{"compound": "hexagonal vanadium tungsten germanide VWGe", "space_group": "P-62m, No. 189", "method": "r2SCAN meta-GGA", "volume [Å³/atom]": 15}
{"compound": "cubic intermetallic AuCu₄In", "space_group": "F-43m, No. 216", "method": "PET-OMat-S (machine-learned potential)", "volume [Å³/atom]": 14}
{"compound": "Ru3Ir", "space_group": "Pmm2", "method": "DFT (PBEsol)", "volume [Å³/atom]": 13}
{"compound": "trigonal MoVS₃Se", "space_group": "P3m1, No. 156", "method": "SCAN+rVV10", "volume [Å³/atom]": 18}
{"compound": "tetragonal SNF", "space_group": "P-42₁c, No. 114", "system": "P = 4 GPa", "method": "PET-MAD-S 1.6+D3(BJ) (machine-learned potential)", "volume [Å³/atom]": 12}
{"compound": "monoclinic Sr₃AgPd₂Zn₃Ga₃", "space_group": "Cm, No. 8", "method": "PET-MAD-S 1.6 (machine-learned potential)", "volume [Å³/atom]": 23}
{"compound": "tetragonal titanium tungsten antimonide TiW₂Sb", "space_group": "P4₂/mmc, No. 131", "method": "r2SCAN meta-GGA", "volume [Å³/atom]": 17}
{"compound": "tetragonal mercury tungstate", "space_group": "I4₁/a, No. 88", "method": "r2SCAN meta-GGA", "volume [Å³/atom]": 13, "expt.": "HgWO4 (C2/c): volume = 13.47 Å³/atom (295 K, diffraction)"}